Task: estimate the r²SCAN result for Re4V5S (space group Cmcm).
Answer: volume 14 Å³/atom

Task: estimate the r2SCAN+rVV10 result for HfPo2 (space group P-3m1).
Answer: volume 33 Å³/atom

Task: estimate the HSEsol result for Zn30OTe24S5 (space group Cm).
Answer: volume 26 Å³/atom

Task: estimate the HSE06 result for MoSm6O12 (space group R-3).
Answer: volume 14 Å³/atom

Q: What does r²SCAN give for Ga7Zn3Ge3N13 (space group P63)?
A: The volume is 11 Å³/atom.

Task: estimate the r²SCAN result for KZnH3 (space group C2/c).
Answer: volume 17 Å³/atom

Q: What does r²SCAN give for HfTa3PbB4 (space group Cmcm)?
A: The volume is 14 Å³/atom.

Q: What does r²SCAN give for Y2Ge3S3Br3 (space group P-31m)?
A: The volume is 29 Å³/atom.

Q: What does HSE06 give for InAs2O6 (space group R3c)?
A: The volume is 15 Å³/atom.

Q: What does PBEsol give for BiW3Ta26 (space group P4/mmm)?
A: The volume is 18 Å³/atom.

Q: What does r2SCAN+D4 give for LuCl2 (space group P63/mmc)?
A: The volume is 24 Å³/atom.

Q: What does r2SCAN+rVV10 give for Sc8Cs6O15 (space group C2/m)?
A: The volume is 17 Å³/atom.

Task: estimate the r²SCAN result for CoW4B4 (space group C2/m).
Answer: volume 10 Å³/atom

Q: What does r²SCAN give for Ce4C3N (space group Pm-3m)?
A: The volume is 17 Å³/atom.

Q: What does r²SCAN give for Sc2LiTe4 (space group R-3m)?
A: The volume is 29 Å³/atom.

Q: What does r²SCAN give for Sc3LuAs4 (space group Pm-3m)?
A: The volume is 21 Å³/atom.

Q: What does HSE06 give for BaSrTiO4 (space group P4/nmm)?
A: The volume is 14 Å³/atom.

Task: estimate the r2SCAN+rVV10 result for SrSnO2 (space group Pmmn).
Answer: volume 21 Å³/atom

Task: estimate the r2SCAN+rVV10 result for RbKMgSiTe2Se2 (space group Cmm2).
Answer: volume 30 Å³/atom

Task: estimate the r²SCAN result for MgAlGeN3 (space group Cc).
Answer: volume 11 Å³/atom

Q: What does r²SCAN give for Hf2CuN3 (space group R-3m)?
A: The volume is 13 Å³/atom.

Q: What does r²SCAN give for RhNb3 (space group P4/mmm)?
A: The volume is 17 Å³/atom.
Experiment gives RhNb3 (Pm-3n) a volume of 16.73 Å³/atom (diffraction).

Task: estimate the r²SCAN result for Sc6Li2Sb3Te6 (space group C2/m).
Answer: volume 27 Å³/atom

Q: What does r²SCAN give for Ni2WVB2 (space group Pmn21)?
A: The volume is 10 Å³/atom.